Computed values

PbTi3O7 [P21/m] by r2SCANh => calculated least direct gap 3.53 eV, calculated band gap with spin-orbit coupling 3.18 eV, density 5.79 g/cm³, energy above competing phases -8 meV/atom [measured: density = 5790 kg/m³ (monoclinic)]
TlInS2 (thallium indium disulfide) [R-3m] by DFT-r2SCAN => volume 24 Å³ per atom [measured: volume = 23.39 Å³/atom (diffraction)]
HgZn2 [Cmcm], (111) surface by r2SCAN+rVV10 (remark: perhaps lowered by a distortion) => surface energy 0.7 J/m²
SnBiSb2 [R-3m] by r2SCAN+rVV10 => shear modulus 25 GPa, Young's modulus 66 GPa
Ca5Ge2N6 [C2/m] by Meep, on r2SCAN with the gap of HSE06 => wire-grid extinction ratio at 193 nm 40.5 dB, wire-grid transmittance at 193 nm 26 %
TiTa2O6 [P42/mnm] by r2SCAN+U (remark: without LO-TO splitting) => highest zone-center phonon frequency 816 cm⁻¹
TlAgZn2As2S6 [I222], temperature: 300 by DFT-r2SCAN => lattice thermal conductivity in its best direction at 300 K by the Boltzmann equation in r2SCAN 0.54 W/(m K), mean lattice thermal conductivity with one isotope of each element at 300 K by the Boltzmann equation in r2SCAN 0.49 W/(m K), share of the heat-carrying phonons' scattering that is by four-phonon collisions at 300 K by the Boltzmann equation in r2SCAN 19.1 %, free path beyond which half of the heat is carried at 300 K by the Boltzmann equation in r2SCAN 3.0 nm, lattice thermal conductivity along a at 300 K by the Boltzmann equation in r2SCAN 0.45 W/(m K), lattice thermal conductivity along b at 300 K by the Boltzmann equation in r2SCAN 0.47 W/(m K)
ZnGa [I41md] by DFT-r2SCAN => mean ε2 of the transitions between bands from 800 to 2500 nm 62.9, mean absorption of a small sphere in water from 700 to 1350 nm 2.0 μm² per μm³, mean absorption of a small sphere in water from 400 to 700 nm 4.7 μm² per μm³